Simulation summary

BaSi (space group Cmcm) | r2SCAN | phonon-limited resistivity at 300 K along the best direction in r2SCAN 34.26 μΩ cm | ratio of the highest to the lowest resistivity by direction in r2SCAN 4.81 | phonon-limited resistivity at 77 K by Ziman's formula in r2SCAN 11.30 μΩ cm | rise of the phonon-limited resistivity with temperature at 300 K in r2SCAN 0.36 % per K | Drude lifetime of the electrons at 300 K 24.1 fs | plasma energy in r2SCAN 1.71 eV
LiYRh3Ir (space group #160) | r2SCAN | calculated band gap 0.00 eV
Zn(ClO2)2 (space group #2) | r2SCAN | magnetic moment 0.00 μB/atom
Re4Al11 (space group #2) | r²SCAN+rVV10 | spin polarisation of the current, negative for the minority spin 0.0 % | root-mean-square Fermi velocity 2.46 10⁵ m/s | lowest plasma frequency of any direction 1.23 eV | resistivity times mean free path 44.3 10⁻¹⁶ Ω m² | resistivity times mean free path, along the best axis 35.9 10⁻¹⁶ Ω m² | resistivity times mean free path, along the worst axis 74.2 10⁻¹⁶ Ω m²
CaInTeI2 (space group #164) | HSE06 | calculated least direct gap 1.71 eV
ZnCN2 (space group #122) | r2SCAN | density 3.35 g/cm³ | energy above competing phases -131 meV/atom | cohesive energy 4.81 eV/atom
Ba2PtTe (space group #225) | r2SCAN | magnetic moment 0.00 μB/atom
monoclinic Ga2O3 | evGW0 from r²SCAN | least direct gap by evGW0 5.29 eV [measured: smallest direct gap 4.9 eV (β, ARPES)]
Lu2CoGa8 (space group #123) | r2SCAN | root-mean-square Fermi velocity 7.41 10⁵ m/s | ratio of the highest to the lowest plasma frequency 1.67
BiBr3 (space group #148) | HSE06 | calculated band gap 3.55 eV
CaPtBi (space group #62) | r²SCAN+rVV10 | share of sunlight that a flat surface absorbs 51 % | ratio of the second-greatest to the greatest of the three principal plasma energies 0.80
NaPbLaCl6 (space group P3) | r2SCAN | electronic permittivity 3.89
CsNa2BN2 (space group #139) | r2SCAN | static dielectric constant 9.5
ScPd (space group Pm-3m) | r2SCAN | volume 17.9 Å³/atom [measured: volume 17.69 Å³/atom (diffraction)]
Li2CdSe2 (space group R3m) | r2SCAN | volume 22.8 Å³/atom
KLi2As (space group Pmmn), gap: HSE06, wavelength: 589, thickness: 500 | PBE with independent particles and HSE06's gap, where absorption reaches 1 per μm | photon energy at which absorption reaches 1 per μm 1.47 eV
LiNbPd6 (space group #123) | r2SCAN | spin polarisation of the current, negative for the minority spin 0.0 % | lowest plasma frequency of any direction 3.19 eV | highest plasma frequency of any direction 4.22 eV | resistivity times mean free path 12.8 10⁻¹⁶ Ω m² | resistivity times mean free path, along the best axis 12.1 10⁻¹⁶ Ω m² | resistivity times mean free path, along the worst axis 14.8 10⁻¹⁶ Ω m²
Ba2Cd2I (space group #194) | r²SCAN+rVV10 | formation energy -0.88 eV/atom
RbSn2F5 (space group #44) | HSE06 | calculated band gap 4.45 eV
Mg2Cu (space group Pnma), wavelength: 633, thickness: 10 | r2SCAN | least plasma energy over polarisations 6.01 eV | reflectance at 633 nm 89 % | plasmonic quality −ε1/ε2 at 633 nm 2.79 | lightness L* 96 | redness a* -1 | yellowness b* 2
Ag5PSe4Cl2 (space group #38) | r²SCAN+rVV10 | largest Brillouin figure n⁷p²/ρv 1332.5 10⁻⁹ m² s/kg | change of the mean refractive index with pressure 22.90 10⁻³ per GPa | largest acousto-optic figure of merit for longitudinal sound 60.2 10⁻¹⁵ s³/kg
Cs2KNaTe2 (space group #63), element: Cs | PBEsol, harmonic | root-mean-square displacement of Cs along one axis at 298 K by PBEsol 0.187 Å
BiC2O3 (space group #12) | r²SCAN, of the electrons alone | birefringence 0.333 | refractive index 2.087
Mo2C (space group #162) | PBEsol | resistivity at 300 K of a square wire 8 nm wide 50.3 μΩ cm